DFT (PBEsol) predicts that ordered AgBS1.5Se0.5 in P1, No. 1 (ordered P1 structure with 42% unlike-atom pairs) has an energy of formation of -0.2 eV/atom.
SevenNet-0 (machine-learned potential) predicts that Co3Al2 in P4/mmm (+1.5% biaxial strain in the (001) plane) has an energy relative to the unstrained cell of 3.024 meV/atom and a mean in-plane stress, positive in tension of 2.860 GPa.
rev-vdW-DF2 gives MoZrHfS6 in P-31c, No. 163 an energy of formation of -1.3 eV/atom.
DFT (PBEsol) gives Mn2IrRu2PtAl2 in P-4m2 an elastic constant C13 of 189.2 GPa, an elastic constant C33 of 329.1 GPa, an elastic constant C44 of 153.0 GPa, a largest spin moment on one atom of 3.164 μB, a Poisson's ratio (Hill average) of 0.295 and a longitudinal speed of sound in a polycrystal of 5.728 km/s.
DFT (r2SCAN) predicts that Rb4In4As3P in P1 has an energy of formation of -0.6 eV/atom.
r²SCAN0 gives HgPb3S2Se2 in R3m, No. 160 a calculated smallest direct gap of 2.450 eV.
DFT (r2SCAN) gives Ta2VWC3 in Cm a density of states within about 0.2 eV of the Fermi level of 0.337 states/eV per atom.
HSE06+D3 predicts that C3I3N3 in R-3c (remark: doubtful) has a hole mass (harmonic mean over directions) of 4.538 m_e.
HSE03 predicts that TiSiC2 in P6_3mc, No. 186 (+1.5% [11-20] uniaxial strain, lateral dimensions fixed) has a calculated band gap of 1.8 eV.
r²SCAN+rVV10 gives Hg2RaP2 in P-3m1, No. 164 a density of states within about 0.2 eV of the Fermi level of 0.060 states/eV per atom.
optB88-vdW predicts that TiCrIrZn in F-43m (-3% uniaxial strain along [001], other dimensions held) has a net moment of 0.7 μB/atom.
MACE-MPA-0 (machine-learned potential) gives Na4SO5 in I4, No. 79 a lowest optical phonon at the zone centre (negative if imaginary) of 73.95 cm⁻¹.
DFT (r2SCAN) gives ordered Mg2AgAu2In0.5Ga0.5 in P2/m, No. 10 a density of states within about 0.4 eV of the Fermi level of 0.242 states/eV per atom.
DFT (PBEsol) predicts that Co5Ge in P-3m1, No. 164 (at 2.5 gigapascals) has a net moment of 1.1 μB/atom.
DFT (r2SCAN) predicts that rock-salt InP in Fm-3m has a volume of 21 Å³/atom. In experiments on InP (F-43m), the volume is 25.27 Å³/atom (diffraction).
DFT (PBEsol) gives ZnPb3SSe3 in Amm2, No. 38 (at 1 gigapascals) (remark: doubtful: the gap is so narrow that the bands may be crossed or inverted) a calculated band gap of 0.1 eV.
r²SCAN+D3(BJ) predicts that CH8N4O4Te in P-1, No. 2 (under biaxial strain of +2% in the (100) plane, other dimensions fixed) has a hole mass (harmonic mean over directions) of 2.892 m_e, an energy relative to the unstrained cell of 1.098 meV/atom and a mean in-plane stress, positive in tension of 0.955 GPa.
DFT (LDA) gives NbKN2 in Fd-3m, No. 227 (same cell size and shape as KVN2) a calculated smallest direct gap of 1.900 eV.
DFT (PBEsol) gives Y3Au in Cmcm an energy of formation of -0.4 eV/atom.
DFT (r2SCAN) predicts that a sheet of ScSb3Se4Te2 has a mean electron mass of 0.21 m_e.
PBEsol+DMFT predicts that TiTaGe in I4/mmm has a largest lasting moment of a d shell in the paramagnet of 0.117 μB, a largest instantaneous moment of a d shell of 1.627 μB and a mass enhancement of the quasiparticles of 1.111.
SCAN gives SrSiF6 in R-3 a calculated smallest direct gap of 8.610 eV.
DFT (r2SCAN) gives Zr2C in Pnma, No. 62 a calculated band gap of 0.0 eV.
DFT (r2SCAN) predicts that Mn2SbBi in R-3m, No. 166 (same cell size and shape as Sc2SbBi) has a net moment of 2.0 μB/atom.